TaCo intermetallic [P4/mmm], in the unit cell of TaPd; OFR2; net spin moment: 0.00 μB per atom
Pt2Pd2GeSi3 [Pm]; MACE-MPA-0 (machine-learned potential); G_VRH: 57.00 GPa; E_VRH: 152.4 GPa; ν_VRH: 0.337; longitudinal sound speed in the polycrystalline material: 4.754 km/s; transverse sound velocity v_t of the polycrystalline aggregate: 2.357 km/s; Debye temperature derived from elastic moduli: 316.7 K
Zr3O [P6322], +0.5% biaxial strain in the (0001) plane; SevenNet-l3i5 (machine-learned potential); average volume per atom: 18.3 Å³ per atom [experiment: unstrained Zr3O (R-3c): volume 17.83 Å³/atom (diffraction)]
InGaSSe, isolated sheet, both in-plane lattice constants changed by +0.75%; GLLB-SC; m_e*: 0.38 m_0
C5H7N11O6 [P-1], at 0.5 GPa; rVV10 (remark: without LO-TO splitting); top zone-centre optical mode: 3401 cm-1
cesium indium fluoride Cs₂InF₅ [P4/mmm], +0.75% biaxial strain parallel to (001); HSE06; average volume per atom: 24.7 Å³ per atom
Ca2Co3As4 [P4mm]; r²SCAN; net spin moment: 0.12 μB per atom
Pt2Ge2TeSe [P21], -2% uniaxial strain along [010]; PET-OMAD-S (machine-learned potential); energy difference ΔE with respect to the unstrained lattice: 4.472 meV/atom; tension-positive uniaxial stress: -3.726 GPa
PrPd₂In intermetallic [Fm3̄m]; OFR2; average volume per atom: 19.9 Å³ per atom
C20F18N4 [P-1]; r2SCAN+D3(BJ); E_f: -0.81 eV atom⁻¹
InAl₂B₂As₅ [C2], Cm ordering, 53% unlike pairs; MACE-MPA-0 (machine-learned potential); average volume per atom: 20.4 Å³ per atom
MoSSe [P3m1]; r2SCAN+D3(BJ); average volume per atom: 19.1 Å³ per atom
sodium scandium indium chloride Na₂ScInCl₆ [R3]; mTASK; calculated lowest direct band-gap energy E_dir: 3.595 eV
strontium copper fluoride Sr₂CuF₈ [C2/m]; PBEsol; net spin moment: 0.09 μB per atom
Mg₃S₂Se [R3m]; PBEsol; hole eff. mass (directional harmonic avg.): 0.661 m_0; G_VRH: 16.64 GPa; E_VRH: 45.27 GPa; C11: 78.58 GPa; C12: 45.77 GPa
hafnium manganese antimonide HfMn₂Sb₂ [I4/mmm]; HSE06; near-Fermi-level density of states (DOS, window half-width ≈ 0.2 eV): 0.447 states/eV per atom; spin polarization near the Fermi level: -15.15 %; maximum local spin moment: 4.287 μB
BaSr2S3 [C2/c]; PBEsol+SOC (remark: doubtful); m_e*: 0.42 m_0
C₁₁H₁₂FIN₄O₃ [P1], P = 0.5 GPa; LDA; hole eff. mass (directional harmonic avg.): 2.208 m_0
zirconium tin telluride ZrSn₂Te₆ [P3̄m1]; rev-vdW-DF2; E_f: -0.35 eV atom⁻¹
hafnium molybdenum nitride HfMoN₂ [P6̄m2], P = 8 GPa; LAK; near-Fermi-level density of states (DOS, window half-width ≈ 0.2 eV): 0.341 states/eV per atom
HfSnS₂Se₂ [Cm]; r2SCAN+rVV10; average volume per atom: 24.6 Å³ per atom
HfSn2SiO8 [Pmm2]; SevenNet-0 (machine-learned potential); frequency of the highest optical mode at Γ in the computed cell: 820.9 cm-1; energy relative to the ordered Immm structure: 26.04 meV/atom
Zr2TiV6Mn3 [Immm], +0.5% uniaxial strain along [001]; r²SCAN; largest V–ligand distance in the first coordination shell: 3.173 Å; ⟨ε_⊥⟩: -0.150 %
Sr₄Al₂Ge₂BiAs [Pm]; HSE06; near-Fermi-level density of states (DOS, window half-width ≈ 0.2 eV): 0.162 states/eV per atom
Mn₂Ga₃ intermetallic [P3̄m1], -1.2% biaxial strain parallel to (0001); PBEsol; net spin moment: 0.63 μB per atom
BaSrGeAs₂ [P2₁]; PBEsol; calculated band gap: 0.53 eV
tin tantalum telluride Sn₂TaTe₆ [C2/m]; rev-vdW-DF2; average volume per atom: 30.7 Å³ per atom
C9H5N [P-1], at 0.5 GPa; RS-DDH; calculated band gap: 5.05 eV
Mg₂HgC₃N₆ [C2/m]; PET-OMAD-S (machine-learned potential); E_f: -0.32 eV atom⁻¹
barium calcium silver arsenide BaCaAg₂As₂ [P3̄m1], +1.5% strain applied along the [112̄0] axis; GW (G0W0@HSE06); calculated lowest direct band-gap energy E_dir: 0.423 eV
Cs₄Rb₂SbP [P6̄m2]; PET-MAD-S 1.6 (machine-learned potential); average volume per atom: 48.9 Å³ per atom
Ba₃Ag₃AuIn₂ intermetallic [Cm]; PBEsol; near-Fermi-level density of states (DOS, window half-width ≈ 0.2 eV): 0.664 states/eV per atom